{"compound": "Pt2NiSi", "space_group": "Fmmm", "system": "on the lattice of Pt2NiGe", "method": "MS1", "remark": "doubtful: the average over energy may be far from the value at the Fermi level itself, and can even change the other way", "electronic DOS in a window of about ±0.4 eV centered on the Fermi energy [states/eV per atom]": 0.566}
{"compound": "orthorhombic GaAl2Zn3Pt6", "space_group": "Cmmm", "method": "GAM", "electronic DOS in a window of about ±0.4 eV centered on the Fermi energy [states/eV per atom]": 0.279}
{"compound": "triclinic Ni2La3CaSi2", "space_group": "P1", "system": "constrained to the CaLa3Pt2Si2 lattice", "method": "r²SCAN", "electronic DOS in a window of about ±0.4 eV centered on the Fermi energy [states/eV per atom]": 0.805}
{"compound": "orthorhombic CuHfSi", "space_group": "Pnma", "method": "r²SCAN", "electronic DOS in a window of about ±0.4 eV centered on the Fermi energy [states/eV per atom]": 0.388}
{"compound": "rhombohedral Ni2Co2RuSi10", "space_group": "R3m", "system": "(0001) biaxial strain, ε = -1.2%", "method": "HISS", "electronic DOS in a window of about ±0.4 eV centered on the Fermi energy [states/eV per atom]": 0.187}
{"compound": "tetragonal PdGdMg2", "space_group": "I4/mmm", "method": "LDA (VWN)", "electronic DOS in a window of about ±0.4 eV centered on the Fermi energy [states/eV per atom]": 1.089, "highest spin moment of any atom [μB]": 7.076}
{"compound": "cubic Mn3Se4", "space_group": "Fd-3m", "method": "HSE", "electronic DOS in a window of about ±0.4 eV centered on the Fermi energy [states/eV per atom]": 0.292, "spin polarization near the Fermi level [%]": 88.05, "highest spin moment of any atom [μB]": 4.480}
{"compound": "Pt7Ge2Si2", "space_group": "P3m1", "system": "on the lattice of Ir7Ge2Si2", "method": "vdW-DF-cx", "electronic DOS in a window of about ±0.4 eV centered on the Fermi energy [states/eV per atom]": 0.333}
{"compound": "tetragonal Ga3AgFe2", "space_group": "P4/mmm", "system": "non-spin-polarized", "method": "EV93", "electronic DOS in a window of about ±0.4 eV centered on the Fermi energy [states/eV per atom]": 0.945}
{"compound": "G-phase Al12Mn", "method": "HSEsol", "electronic DOS in a window of about ±0.4 eV centered on the Fermi energy [states/eV per atom]": 0.201}
{"compound": "In6BP2Sb5", "space_group": "R3m", "method": "GGA-PBEsol", "electronic DOS in a window of about ±0.4 eV centered on the Fermi energy [states/eV per atom]": 0.122}
{"compound": "tetragonal Ni6Fe6CoMn3", "space_group": "I4mm", "system": "uniaxial [001] strain of +3%", "method": "GGA-PBEsol", "electronic DOS in a window of about ±0.4 eV centered on the Fermi energy [states/eV per atom]": 1.206, "spin polarization near the Fermi level [%]": 8.91, "highest spin moment of any atom [μB]": 2.993, "E_strained − E_unstrained [meV per atom]": 6.302, "axial stress under uniaxial loading (tensile positive) [GPa]": 6.206}
{"compound": "orthorhombic Ga2Fe3Si4", "space_group": "Cmcm", "system": "constrained to the Fe3Al2Si4 lattice", "method": "r²SCAN", "electronic DOS in a window of about ±0.4 eV centered on the Fermi energy [states/eV per atom]": 0.279}
{"compound": "monoclinic Cu3AsS3Se", "space_group": "Cm", "method": "r2SCAN-L", "electronic DOS in a window of about ±0.4 eV centered on the Fermi energy [states/eV per atom]": 0.269}
{"compound": "In5Ga3P8", "space_group": "C2/m", "method": "GGA-PBEsol", "remark": "doubtful", "electronic DOS in a window of about ±0.4 eV centered on the Fermi energy [states/eV per atom]": 0.447}
{"compound": "monoclinic Al6NiTi", "space_group": "C2", "system": "uniaxial [100] strain of -2.4%", "method": "HSEsol", "electronic DOS in a window of about ±0.4 eV centered on the Fermi energy [states/eV per atom]": 0.278, "E_strained − E_unstrained [meV per atom]": 4.456, "axial stress under uniaxial loading (tensile positive) [GPa]": -4.231}
{"compound": "orthorhombic MoNbSe4", "space_group": "Amm2", "method": "HSE12", "electronic DOS in a window of about ±0.4 eV centered on the Fermi energy [states/eV per atom]": 0.309}
{"compound": "WV2SnS8", "space_group": "P2/m", "method": "optB86b-vdW", "electronic DOS in a window of about ±0.4 eV centered on the Fermi energy [states/eV per atom]": 0.659, "spin polarization near the Fermi level [%]": 32.68, "highest spin moment of any atom [μB]": 1.127}
{"compound": "monoclinic SnNi5", "space_group": "C2/m", "system": "ferromagnetic (010) planes stacked antiferromagnetically", "method": "BEEF-vdW", "electronic DOS in a window of about ±0.4 eV centered on the Fermi energy [states/eV per atom]": 1.474, "highest spin moment of any atom [μB]": 0.000}
{"compound": "TaNi2Mo8", "space_group": "C2/m", "method": "HSE", "electronic DOS in a window of about ±0.4 eV centered on the Fermi energy [states/eV per atom]": 0.654}
{"compound": "Ba3Sr3Ir3Al2Ga", "space_group": "Cm", "system": "-1.6% uniaxial strain along [010]", "method": "HSE", "electronic DOS in a window of about ±0.4 eV centered on the Fermi energy [states/eV per atom]": 0.648, "E_strained − E_unstrained [meV per atom]": 1.211, "axial stress under uniaxial loading (tensile positive) [GPa]": -0.704}
{"compound": "tetragonal Co3FeTi4", "space_group": "I4/mmm", "system": "42% unlike-species pairs, I4/mmm ordering", "method": "GGA-PBEsol", "electronic DOS in a window of about ±0.4 eV centered on the Fermi energy [states/eV per atom]": 1.001, "spin polarization near the Fermi level [%]": 16.00, "highest spin moment of any atom [μB]": 0.760, "configurational energy (P4/mmm ordering taken as zero) [meV per atom]": 1.732}
{"compound": "orthorhombic CoGe2", "space_group": "Cmce", "method": "HSE", "electronic DOS in a window of about ±0.4 eV centered on the Fermi energy [states/eV per atom]": 0.261}
{"compound": "trigonal Ge3Si2C", "space_group": "P3m1", "system": "6 GPa", "method": "rMS-RPBEl", "electronic DOS in a window of about ±0.4 eV centered on the Fermi energy [states/eV per atom]": 0.119}
{"compound": "Pb8Si7C", "space_group": "R3m", "method": "GGA-PBEsol", "electronic DOS in a window of about ±0.4 eV centered on the Fermi energy [states/eV per atom]": 0.237}
{"compound": "Nb3Ru5Ir4", "space_group": "Pmmm", "method": "MS1", "electronic DOS in a window of about ±0.4 eV centered on the Fermi energy [states/eV per atom]": 0.780}
{"compound": "triclinic Au3CuNi2Pt6Ir4", "space_group": "P1", "method": "HISS", "electronic DOS in a window of about ±0.4 eV centered on the Fermi energy [states/eV per atom]": 0.621}
{"compound": "tetragonal AlNi12Si3", "space_group": "P4/mmm", "method": "DFT-LDA", "electronic DOS in a window of about ±0.4 eV centered on the Fermi energy [states/eV per atom]": 0.776}
{"compound": "monoclinic SnNbHf2S8", "space_group": "P2/m", "method": "HISS+SOC", "electronic DOS in a window of about ±0.4 eV centered on the Fermi energy [states/eV per atom]": 0.175}
{"compound": "orthorhombic MgIn2SiSn2", "space_group": "Ibam", "system": "constrained to the MgIn2GaSn2 lattice", "method": "GGA-PBEsol", "electronic DOS in a window of about ±0.4 eV centered on the Fermi energy [states/eV per atom]": 0.402}
{"compound": "triclinic Cr10WRe", "space_group": "P-1", "method": "BEEF-vdW", "electronic DOS in a window of about ±0.4 eV centered on the Fermi energy [states/eV per atom]": 0.900}
{"compound": "UAu2", "space_group": "Cmmm", "experiment": "UAu2 (P6/mmm): ordered moment 1 μB (for U, 2 K, magnetometry and neutron diffraction)", "method": "DFT-LDA", "electronic DOS in a window of about ±0.4 eV centered on the Fermi energy [states/eV per atom]": 1.679, "highest spin moment of any atom [μB]": 2.014}